Computed values

[r2SCAN] Sc2SnC [P63/mmc]: width of the photon-energy interval showing hyperbolic behaviour = 0.45 eV, C*ab = 10, L* colour parameter = 78, CIELAB red–green component = -1, color coordinate b* = 10, smallest eigenvalue of the plasma frequency tensor = 1.63 eV
[r2SCAN] Mn2Ir4P [I4/mmm]: rms Fermi velocity = 3.79 10⁵ m/s
[r²SCAN+rVV10] hexagonal Pt6HgIn5 [#189]: crystallographic density Dx = 13.39 g/cc, ΔE vs. competing phases = 38 meV per atom, atomization energy per atom = 4.73 eV per atom, D(EF) = 0.30 per eV per atom
[r²SCAN+rVV10] hexagonal NaSn2As2 [#194]: net magnetic moment μ = 0.00 μB/atom
[r2SCAN] cubic Rh4H3 [#227]: site magnetic moment (max.) = 0.65 Bohr magnetons, saturation magnetisation μ_0M_s = 0.63 T, magnitude of the spin polarisation P at the Fermi energy = 30 %, energy of the lowest non-ferromagnetic order relative to the ferromagnetic state = 36 meV per magnetic atom
[r2SCAN] Dy2Pt4Ga3 [R-3m]: formation energy per atom = -1.04 eV per atom
[HSE06] monoclinic ThTiBr8 [#8]: calculated min. direct gap = 3.20 eV
[r2SCAN] rhombohedral KCu4P2 [#166]: crystallographic density Dx = 5.10 g/cc, ΔE vs. competing phases = -9 meV per atom, atomization energy per atom = 3.58 eV per atom, D(EF) = 0.23 per eV per atom
[PBEsol] tetragonal PdO: isochoric thermal pressure coefficient γV at room temperature calculated with PBEsol = 2.96 MPa/K, absolute value of the average CLTE at room temperature, calculated with PBEsol = 5.9 ×10⁻⁶ K⁻¹
[r2SCAN] hexagonal RaSr3 [#194]: crystallographic density Dx = 3.32 g/cc
[r2SCAN] tetragonal Na2BeTiO4 [#82]: net magnetic moment μ = 0.00 μB/atom
[DD-r²SCANH with spin-orbit coupling] NASICON-type TlTi2(PO4)3: DD-r²SCANH direct–fundamental gap difference Eg,dir − Eg = 0.03 eV
[HSE06] tetradymite Bi2Te2S: calculated min. direct gap = 0.84 eV [experiment: band gap 0.22 eV (polycrystal, from the Seebeck coefficient against temperature)]
[r²SCAN+rVV10] rhombohedral BaTeO3 [#160]: calculated band gap Eg = 2.30 eV [experiment: BaTeO3 (P21/m): optical gap 3.8 eV (from a Tauc plot for direct transitions, at an unstated temperature, by diffuse reflectance, on a powder)]
[r²SCAN+U] tetragonal Li3NiF4 [#139]: formation energy per atom = -2.56 eV per atom
[r²SCAN+rVV10] rhombohedral LiSmSe2 [#166] (remark: 4f levels left out): calculated band gap Eg = 1.69 eV
[r2SCAN] Rb2CaHfO4 [P2/c]: static k value = 13.8
[r²SCAN, averaged at 300 K] Mg4AlPS4 [I-4]: avg. mh* = 7.33 m_e
[r²SCAN, of the electrons alone, at long wavelengths] Ba2BiSbO6 [C2/m]: refractive index (RI) = 2.214, optical birefringence = 0.028
[r²SCAN+rVV10] trigonal In5Se5Br3 [#156]: net magnetic moment μ = 0.00 μB/atom
[HSE06] trigonal BaRe2O8 [#164]: calculated min. direct gap = 5.57 eV
[r²SCAN+rVV10] tetragonal KNaBi2 [#123]: formation energy per atom = -0.41 eV per atom
[r2SCAN] rhombohedral LiCaF3 [#161]: formation energy per atom = -3.74 eV per atom
[r2SCAN] Si4O5(PO4)2 [P-1]: mean atomic volume = 13.7 Å3/atom
[r²SCAN+rVV10, averaged at 300 K] triclinic CsSnSe3 [#2]: avg. mh* = 1.84 m_e
[r2SCAN] tetragonal PaGa3 [#139]: crystallographic density Dx = 9.24 g/cc, atomization energy per atom = 3.92 eV per atom, D(EF) = 0.799 per eV per atom
[PBEsol] tetragonal Pd2CuGa [#139]: crystallographic density Dx = 10.66 g/cc, D(EF) = 0.24 per eV per atom
[HSE06] orthorhombic NaLaO(OH)2 [#69]: electronic dielectric constant = 2.77, min ω_opt(Γ) = -419 cm^-1, highest optical phonon frequency for q → 0 including the nonanalytic term = 3909 cm^-1
[HSE06] tetragonal Zn2HfO(PO4)2 [#108]: calculated band gap Eg = 4.83 eV
[r2SCAN] cubic KSrSb2O6 [#225]: net magnetic moment μ = 0.00 μB/atom
[r²SCAN+rVV10 with independent particles and HSE06's gap, at long wavelengths] hexagonal SrAs [#189], gap: HSE06, wavelength: 589, thickness: 500: index of refraction n(λ → ∞) at the independent-particle level = 2.73, static birefringence Δn (IPA) = 0.681
[r2SCAN] orthorhombic Zn7Ga2H2Te9 [#38]: mean atomic volume = 27.8 Å3/atom